{"formula": "La-Hf-Rh-Pb compound La₂HfRh₄Pb₃", "sg": "P4̄m2, No. 115", "xc": "r2SCAN", "DOS within ~0.2 eV of E_F [states/eV per atom]": 0.625}
{"formula": "potassium iridium sulfide KIrS₂", "sg": "R3̄m, No. 166", "xc": "MACE-MPA-0 (machine-learned potential)", "remark": "without LO-TO splitting", "highest phonon wavenumber at q = 0 (without LO–TO splitting) [cm-1]": 325}
{"formula": "potassium hafnium lead oxide KHf₂PbO₆", "sg": "C2/c, No. 15", "xc": "mBEEF", "remark": "doubtful: it includes the strain energy of another functional's geometry", "E_form [eV per atom]": -2.75}
{"formula": "Mn-Ga compound Mn₃Ga", "sg": "Pmm2, No. 25", "case": "external pressure of 4 GPa", "xc": "r2SCAN", "magnetic moment per atom [μB/atom]": 2.63, "lab value": "Mn3Ga (D022, I4/mmm) at ambient pressure: saturation moment per atom = 0.26 μB"}
{"formula": "gallium aluminum antimonide GaAl₄Sb₅", "sg": "I4̄m2, No. 119", "xc": "r2SCAN", "K_0 [GPa]": 56}
{"formula": "Sb₃AsS₃", "sg": "R3̄m, No. 166", "case": "(0001) in-plane biaxial strain of +0.75%", "xc": "rev-vdW-DF2", "volume per atom [Å3/atom]": 25.1}
{"formula": "molybdenum manganese selenide Mo₃MnSe₈", "sg": "R3̄m, No. 166", "case": "in the Cr₃MnSe₈ lattice", "xc": "OFR2", "magnetic moment per atom [μB/atom]": 0.18}
{"formula": "ScHfNO₂", "sg": "Imma, No. 74", "case": "external pressure of 2.5 GPa", "xc": "PBEsol", "effective mass of electrons [m0]": 0.30}
{"formula": "C₇H₁₂Cl₆N₆O₆", "sg": "C2, No. 5", "case": "external pressure of 1 GPa", "xc": "HSE06+D3(BJ)", "volume per atom [Å3/atom]": 11.3, "lab value": "C7H12Cl6N6O6 (C2) at ambient pressure: volume = 12.30 Å³/atom (295 K, diffraction)"}
{"formula": "valentinite (Sb₂O₃)", "case": "[001] axis strained uniaxially by -1.5%", "xc": "PBEsol", "distance from antimony to the furthest atom in its first coordination sphere [Å]": 2.068, "mean strain normal to the load axis [%]": 0.287}
{"formula": "gold germanide Au₇Ge", "sg": "Fm3̄m, No. 225", "xc": "PBEsol", "E_form [eV per atom]": 0.04}
{"formula": "cesium iron antimonide CsFeSb", "sg": "P4/nmm, No. 129", "xc": "LDA", "DOS within ~0.2 eV of E_F [states/eV per atom]": 1.258, "largest single-site spin moment (m_max) [Bohr magnetons]": 1.951}
{"formula": "P8TeSe11", "sg": "P1", "xc": "MACE-MPA-0+D3(BJ) (machine-learned potential)", "K_0 [GPa]": 20}
{"formula": "scheelite-type NaO4I", "sg": "I41/a", "case": "+0.5% biaxial strain in the (001) plane", "xc": "PET-OMAD-S (machine-learned potential)", "volume per atom [Å3/atom]": 14.5, "lab value": "unstrained NaO4I (I41/a): volume = 14.18 Å³/atom (diffraction)"}
{"formula": "calcium silver bismuth antimonide Ca₂Ag₈BiSb", "sg": "P4̄m2, No. 115", "xc": "r2SCAN+SOC", "calculated bandgap energy [eV]": 0.00}
{"formula": "C₁₀H₄N₂S₂", "sg": "P1̄, No. 2", "case": "external pressure of 2 GPa", "xc": "r2SCAN+D3(BJ)", "hole eff. mass (directional harmonic avg.) [m0]": 1.415}
{"formula": "La-In-Ga compound La₃In₂Ga", "sg": "P3̄m1, No. 164", "case": "(112̄0) in-plane biaxial strain of +1.6%", "xc": "HISS+SOC", "calculated bandgap energy [eV]": 0.00}
{"formula": "Re₂MoSe₄Te₂", "sg": "P3m1, No. 156", "xc": "r2SCAN", "DOS within ~0.2 eV of E_F [states/eV per atom]": 0.483}
{"formula": "cubic perovskite TlNiF₃", "xc": "r2SCAN", "effective mass of electrons [m0]": 1.32}
{"formula": "TiMnPtAl", "sg": "F-43m", "xc": "PET-OMat-S (machine-learned potential)", "K_0 [GPa]": 191}
{"formula": "Mn-Co-Al compound MnCo₂Al", "sg": "P4₂/mmc, No. 131", "xc": "PET-OMat-S (machine-learned potential)", "E_form [eV per atom]": -0.34, "lab value": "MnCo2Al (alloy, Pm-3m): formation enthalpy = -110.4 kJ/mol (298 K, high-temperature direct synthesis calorimetry)"}
{"formula": "lanthanum yttrium oxide La₂YO₂", "sg": "I4/mmm, No. 139", "xc": "MACE-MPA-0 (machine-learned potential)", "elastic constant C44 [GPa]": 8.82, "Poisson's ratio from the Hill-averaged bulk and shear moduli": 0.261, "longitudinal sound velocity v_l (polycrystalline) [km s⁻¹]": 3.535, "polycrystalline transverse sound velocity [km s⁻¹]": 2.011, "elastic Debye temperature θ_D [K]": 217.9}
{"formula": "HfZr7N8O4", "sg": "Imm2", "xc": "r2SCAN", "volume per atom [Å3/atom]": 17.7}
{"formula": "Al₇N₅As₂", "sg": "R3m, No. 160", "xc": "MACE-MPA-0 (machine-learned potential)", "softest optical mode frequency at q = 0 (negative if unstable) [cm-1]": 34.29}